Simulation summary

NbTcO4 in P21 | r²SCAN | density: 6.26 g/cm³ | energy above competing phases: 0 meV/atom | cohesive energy: 6.32 eV/atom
Ti2N2ICl in Pmmn | r²SCAN | volume: 19 Å³ per atom
CeTe in Cmcm | GGA-PBE | density: 7.13 g/cm³ | energy above competing phases: 133 meV/atom | cohesive energy: 4.64 eV/atom | states at Fermi level: 2.97 per eV per atom
Pd2Au7P in Cmcm | r²SCAN | magnetic moment: 0.0 μB per atom
MnB2O4 in Pc | r2SCAN+U | largest atomic moment: 4.14 μB | magnetisation: 0.00 T | lead of parallel spins over the best other order: -15 meV per magnetic atom
HfNi4Ga3 in P4/mmm | r²SCAN | density: 10.03 g/cm³ | cohesive energy: 4.61 eV/atom | states at Fermi level: 0.47 per eV per atom
HfPtZnGa4 in P4/mmm | r²SCAN | bulk modulus: 120 GPa
MgPdBr6 in Pnn2 | r2SCAN+rVV10 | calculated band gap: 1.1 eV
Tl2ZnSnSe4 in I-4 | HSEsol | calculated band gap: 2.1 eV
rhombohedral cesium germanium iodide | rev-vdW-DF2 | density: 4.61 g/cm³ | energy above competing phases: 8 meV/atom
AgSnSbSe3 in P3m1 | HSE | calculated band gap: 0.2 eV
Ca3O(CN2)2 in P-3m1 | HSE | calculated least direct gap: 5.20 eV
CsCu3NiF12 in R-3m | r²SCAN | formation energy: -2.0 eV per atom
zirconium carbosulfide (Zr2CS) in R3m | r²SCAN | volume: 15 Å³ per atom; vs lab value: Zr2CS (P63/mmc): volume 15.12 Å³/atom (diffraction)
Na5NiO2S in P4/mmm | r²SCAN | calculated band gap: 0.9 eV
CaPtF4 in I4/mcm | HSE | calculated least direct gap: 3.90 eV